Simulation summary

rigid-ion Morse (force field) gives SnSi₂O₆ in C2, monoclinic a volume of 14.8 Å³/atom.
AM05 predicts that vacancy-ordered double perovskite Cs2SnCl6 in Fm-3m (-1.5% biaxial strain in the (001) plane) has a volume of 33.3 Å³/atom. In the lab, unstrained Cs2SnCl6 (Fm-3m) shows a volume of 30.77 Å³/atom (diffraction).
PET-OMat-S+D3(BJ) (machine-learned potential) predicts that ordered Sc₀.₅In₀.₅N in P4/mmm, tetragonal (+1.5% uniaxial strain along [001]) has a volume of 12.1 Å³/atom.
LDA gives SnGaNi₆ in P-6m2, hexagonal (+3.6% biaxial strain in the (0001) plane) a volume of 11.9 Å³/atom.